MACE-MPA-0 (machine-learned potential) run on L12 PtNi₃ finished: average volume per atom = 12.2 Å^3/atom
MACE-MPA-0 (machine-learned potential) run on tetragonal Al₂Ir (P4/mmm) finished: average volume per atom = 17.0 Å^3/atom
GGA-PBE run on monoclinic Co₄B₃ (C2/c) finished: average volume per atom = 8.3 Å^3/atom
GGA-PBE run on γ′-Co₃Ti finished: average volume per atom = 11.7 Å^3/atom; vs experimental value: volume 11.38 Å³/atom (diffraction)
GGA-PBE run on ScAuC2 (P4/nmm) finished: average volume per atom = 13.4 Å^3/atom
GGA-PBE run on orthorhombic AlScN₂ (Pmmn) finished: average volume per atom = 10.1 Å^3/atom
GGA-PBEsol run on tetragonal CoMnLa₂Si₂ (P4̄m2), [110] axis strained uniaxially by +3.6% finished: average volume per atom = 19.6 Å^3/atom
PET-OMAD-S (machine-learned potential) run on hexagonal AuScGe (P6₃mc), +2% (112̄0) biaxial strain finished: average volume per atom = 18.5 Å^3/atom; vs experimental value: unstrained AuScGe (P63mc): volume 18.34 Å³/atom (diffraction)